Computed values

Task: estimate the r²SCAN+rVV10 result for LiGeVTe3 [P2_1/m, No. 11].
Answer: hole density of states mass 3.2 m_e, effective density of valence states at 300 K 1.5e+20 per cm³ and distance to the next valence band of its spin 0.00 eV

Task: estimate the r2SCAN result for Y4ON3 [Pm-3m, No. 221].
Answer: shear modulus 125 GPa, Young's modulus 302 GPa, Poisson ratio 0.21, density 5.97 g/cm³, hydrostatic bulk modulus 170 GPa and universal anisotropy index 0.02

Task: estimate the r2SCAN result for Mn2FePt8 [C2/m, No. 12].
Answer: nearest neighbours (Mn–Pt) 2.69 Å, nearest neighbours (Fe–Pt) 2.71 Å and nearest neighbours (Pt–Pt) 2.72 Å

Task: estimate the r²SCAN+U result for Li3VF6 [Pna2_1, No. 33].
Answer: energy of formation -3.20 eV/atom

Q: What does r²SCAN+rVV10 give for C14H21N3OS [P-1, No. 2]?
A: The energy of formation is -0.15 eV/atom.

Task: estimate the r²SCAN with spin–orbit coupling result for CrTa2Se6 [C2/m, No. 12].
Answer: magnetic anisotropy constant 0.37 MJ/m³, magnetic anisotropy energy 0.47 meV per magnetic atom and spin magnetisation 0.15 T

Task: estimate the r2SCAN result for K2UTeO7 [P2_1/c, No. 14].
Answer: volume 15.8 Å³/atom

Q: What does r²SCAN+U shifted to the HSE06 gap give for Ba2CrO4 [P2_1/c, No. 14]?
A: The refractive index at long wavelengths is 1.94, the electronic permittivity is 3.75, the refractive index at 589 nm is 1.98, the birefringence at long wavelengths is 0.072, the birefringence at 589 nm is 0.080 and the Abbe number is 27.

Q: What does r²SCAN+rVV10 give for Rb3PaV2Te6 [C2/m, No. 12]?
A: The effective density of valence states at 300 K is 8.8e+20 per cm³, the distance to the next valence band of its spin is 0.00 eV and the distance to the valence top of the other spin is 0.55 eV.

Q: What does r2SCAN give for DyAl3C3 [P6_3/mmc, No. 194]?
A: The energy of formation is -0.44 eV/atom.

Task: estimate the r²SCAN shifted to the HSE06 gap result for BaPoTeO6 [P312, No. 149].
Answer: onset of direct absorption at 1 per μm 4.42 eV, computed onset above band gap 0.41 eV, onset of direct absorption at 10 per μm 4.52 eV, direct absorption at 589 nm 0.00 per μm and efficiency of an ideal solar cell 0.5 μm thick by direct absorption 0.0 %

Q: What does r²SCAN+rVV10 give for C15H10Cl2O2 [P-1, No. 2]?
A: The energy above hull is 241 meV/atom, the cohesive energy is 5.22 eV/atom and the density is 1.57 g/cm³.

Q: What does r2SCAN give for La3PtAg2 [Cmmm, No. 65]?
A: The mean Bader basin volume (La) is 23.4 Å³, the mean Bader basin volume (Pt) is 30.6 Å³ and the mean Bader basin volume (Ag) is 29.0 Å³.

Task: estimate the r2SCAN result for FeRh3Ga2 [P4/mmm].
Answer: mean Bader charge (Fe) 0.72 e, mean Bader charge (Rh) -0.67 e and mean Bader charge (Ga) 0.65 e

Q: What does r2SCAN give for Pt2Zn4GaAl [P-6m2, No. 187]?
A: The states at the Fermi level is 0.21 per eV per atom.

Q: What does GW (G0W0@r²SCAN) give for Ba6SnNb4O18 [R-3m]?
A: The computed band gap is 5.19 eV.

Q: What does HSE06 give for Gd3MnI3 [P2_1/m, No. 11]?
A: The computed band gap is 0.00 eV.

Task: estimate the r²SCAN+rVV10 result for Na4Y3UTe8 [R-3m].
Answer: mean electron mass 0.50 m_e

Task: estimate the r2SCAN result for LiScNpS4 [Imma, No. 74].
Answer: energy of formation -1.94 eV/atom

Task: estimate the r²SCAN+rVV10 result for K3In2I5 [C2/m].
Answer: band centre from the valence band top (filled shells, I 5p) -2.05 eV

Q: What does r²SCAN+rVV10 give for Ba2NiBiN [P4/mmm, No. 123]?
A: The quadrupole coupling size (Ni) is 1.54 MHz, the highest NQR line (Ni) is 0.768 MHz, the field gradient Vzz (Bi) is 84.1 ×10²¹ V/m², the field gradient's asymmetry (Bi) is 0.00, the quadrupole coupling size (Bi) is 858 MHz and the highest NQR line (Bi) is 143 MHz.

Q: What does r²SCAN+U+rVV10 shifted to the HSE06 gap give for KMo2O2Cl7 [C2/c, No. 15]?
A: The refractive index at 589 nm (along a) is 1.93, the refractive index at 589 nm (along b) is 2.00 and the refractive index at 589 nm (perpendicular to the ab plane) is 2.05.

Q: What does r2SCAN give for Nb3In [P4/mmm, No. 123]?
A: The states at the Fermi level is 0.58 per eV per atom.

Q: What does r2SCAN give for Sc4SnGeC2 [P-6m2]?
A: The plasma frequency is 4.76 eV, the rms Fermi velocity is 8.50 ×10⁵ m/s, the resistivity times mean free path is 20.4 ×10⁻¹⁶ Ω m², the lowest plasma frequency is 0.62 eV, the highest plasma frequency is 5.82 eV and the resistivity times mean free path along best axis is 13.7 ×10⁻¹⁶ Ω m².

When Ag3Sb (Pmm2) is measured, the volume is 18.93 Å³/atom (diffraction).
Task: estimate the r2SCAN result for Ag3Sb [Pmm2, No. 25].
Answer: volume 19.7 Å³/atom

Task: estimate the r2SCAN result for ScMgIr4 [F-43m, No. 216].
Answer: mean Bader charge (Sc) 1.71 e, mean Bader charge (Mg) 1.66 e and mean Bader charge (Ir) -0.84 e

Task: estimate the r2SCAN result for MgMnRu2 [P4/mmm, No. 123].
Answer: field gradient Vzz (Mg) 0.17 ×10²¹ V/m², field gradient's asymmetry (Mg) 0.00, quadrupole coupling size (Mg) 0.828 MHz, highest NQR line (Mg) 0.248 MHz, field gradient Vzz (Mn) -0.43 ×10²¹ V/m² and field gradient's asymmetry (Mn) 0.00

Q: What does r2SCAN give for Co5Ir [P-62m, No. 189]?
A: The states at the Fermi level per eV per atom of its element (Co 3d) is 0.71 and the states at the Fermi level per eV per atom of its element (Ir 5d) is 0.44.

Task: estimate the r2SCAN result for LaAuGa5 [P4/mmm, No. 123].
Answer: wavelength (dip in reflectance) 730 nm and reflectance (dip in reflectance) 64 %

Q: What does r²SCAN+rVV10 give for Rb2SrCdI6 [R-3, No. 148]?
A: The computed least direct gap with spin-orbit coupling is 2.75 eV.

Q: What does r2SCAN give for Rb3K2OsO6 [C2/m, No. 12]?
A: The electron density of states mass is 4.3 m_e, the effective density of conduction states at 300 K is 2.2e+20 per cm³, the distance to the next conduction band of its spin is 0.05 eV, the distance to the conduction bottom of the other spin is 0.21 eV, the hole mass is 10 m_e and the hole density of states mass is 9.7 m_e.

Q: What does r2SCAN give for Pd6Pt5Sn [Cmmm, No. 65]?
A: The states at Fermi level with spin-orbit coupling is 1.05 per eV per atom.